* MgZnSe2 in P-4m2, at 6 GPa: PBEsol (remark: without LO-TO splitting) top zone-centre optical mode 344 cm⁻¹
* Ba2CuZn in R3m: r2SCAN+D3(BJ) (remark: without LO-TO splitting) top zone-centre optical mode 142 cm⁻¹
* orthorhombic V2Ir3 in Immm, P = 12 GPa: HSE06 (remark: without LO-TO splitting) top zone-centre optical mode 317 cm⁻¹
* trigonal BaCd2N2 in P-3m1: BEEF-vdW (remark: without LO-TO splitting) top zone-centre optical mode 336 cm⁻¹
* rhombohedral niobium disulfide in R3m, keeping the NbSe2 lattice: rVV10 (remark: without LO-TO splitting) top zone-centre optical mode 352 cm⁻¹ [expt.: unstrained NbS2 (3-layer polytype, R3m): highest zone-centre phonon = 450 cm⁻¹ (Raman spectroscopy)]
* hexagonal dihafnium sulfide in P63/mmc, +1.5% biaxial strain parallel to (0001), zero out-of-plane strain: HSE06 (remark: without LO-TO splitting) top zone-centre optical mode 312 cm⁻¹
* tetragonal Al2SSe2 in I41md: rev-vdW-DF2 (remark: without LO-TO splitting) top zone-centre optical mode 490 cm⁻¹
* tetragonal Co3AsTe4 in I-42m: PBEsol (remark: without LO-TO splitting) top zone-centre optical mode 270 cm⁻¹
* tetragonal LaN2 in I4/mmm: PBEsol (remark: without LO-TO splitting) top zone-centre optical mode 1256 cm⁻¹
* hexagonal Mo2P3 in P-6m2, +1.5% isotropic strain within the (0001) plane: r²SCAN (remark: without LO-TO splitting) top zone-centre optical mode 558 cm⁻¹
* RaCd2Bi2 in P-3m1: HSE06 (remark: without LO-TO splitting) top zone-centre optical mode 109 cm⁻¹
* orthorhombic BiNO2F6 in Cmmm, P = 6 GPa: SevenNet-l3i5+D3(BJ) (machine-learned potential) (remark: without LO-TO splitting) top zone-centre optical mode 2504 cm⁻¹
* orthorhombic LaNi4Zn in Cmmm, keeping the LaPd4Zn lattice: MACE-MPA-0 (machine-learned potential) (remark: without LO-TO splitting) top zone-centre optical mode 165 cm⁻¹
* rhombohedral ZnLa2VO6 in R-3: r²SCAN (remark: without LO-TO splitting) top zone-centre optical mode 716 cm⁻¹
* monoclinic CaSbO2Cl in P21/m, +2% biaxial strain parallel to (001), zero out-of-plane strain: PBEsol (remark: without LO-TO splitting) top zone-centre optical mode 622 cm⁻¹
* monoclinic CsRb2InBr3Cl in Pm, -1.6% isotropic strain within the (001) plane: r²SCAN (remark: without LO-TO splitting) top zone-centre optical mode 139 cm⁻¹
* SrZnO2 in Cmcm: rigid-ion Morse (force field) (remark: without LO-TO splitting) top zone-centre optical mode 750 cm⁻¹
* tetragonal Sc2NbGaC in P4/mmm: HSE06 (remark: without LO-TO splitting) top zone-centre optical mode 663 cm⁻¹
* orthorhombic Mg2In in Immm: HSE06 (remark: without LO-TO splitting) top zone-centre optical mode 230 cm⁻¹
* LiScAuIn in F-43m: PET-OMat-S (machine-learned potential) (remark: without LO-TO splitting) top zone-centre optical mode 332 cm⁻¹
* Cs2LaBiTe4 in P2/m: PBEsol (remark: without LO-TO splitting) top zone-centre optical mode 137 cm⁻¹
* tetragonal B4P2BiSb in P-4m2: PBEsol (remark: without LO-TO splitting) top zone-centre optical mode 697 cm⁻¹
* triclinic LiAgIn2Se3Te in P1: PBEsol (remark: without LO-TO splitting) top zone-centre optical mode 337 cm⁻¹
* magnesium aluminate spinel in Fd-3m, ε_[110] = -0.8%, uniaxial: PBEsol (remark: without LO-TO splitting) top zone-centre optical mode 749 cm⁻¹ [expt.: unstrained MgAl2O4 (cubic spinel, Fd-3m): highest zone-centre phonon = 768 cm⁻¹ (single crystal, confocal Raman)]
* tetragonal Mg3VRh4 in P4/mmm: PBEsol (remark: without LO-TO splitting) top zone-centre optical mode 363 cm⁻¹
* trigonal Pb2Sn2CdTe5 in P3m1: SevenNet-l3i5 (machine-learned potential) (remark: without LO-TO splitting) top zone-centre optical mode 152 cm⁻¹
* rhombohedral Sn5ZnS3Se3 in R3: r²SCAN (remark: without LO-TO splitting) top zone-centre optical mode 223 cm⁻¹
* rhombohedral InGa4P2As3 in R3m, P = 4 GPa: HSE06 (remark: without LO-TO splitting) top zone-centre optical mode 399 cm⁻¹
* tetragonal Sr2CaInC in P4/mmm: HSE06 (remark: without LO-TO splitting) top zone-centre optical mode 292 cm⁻¹
* TiMoSi3C5 in P3m1, +2% biaxial strain in the (0001) plane: PBEsol (remark: without LO-TO splitting) top zone-centre optical mode 793 cm⁻¹
* tetragonal MgTiCu2 in P4/mmm: PET-OMat-S (machine-learned potential) (remark: without LO-TO splitting) top zone-centre optical mode 263 cm⁻¹
* tetragonal sodium bismuth titanate in P4mm: r²SCAN (remark: without LO-TO splitting) top zone-centre optical mode 800 cm⁻¹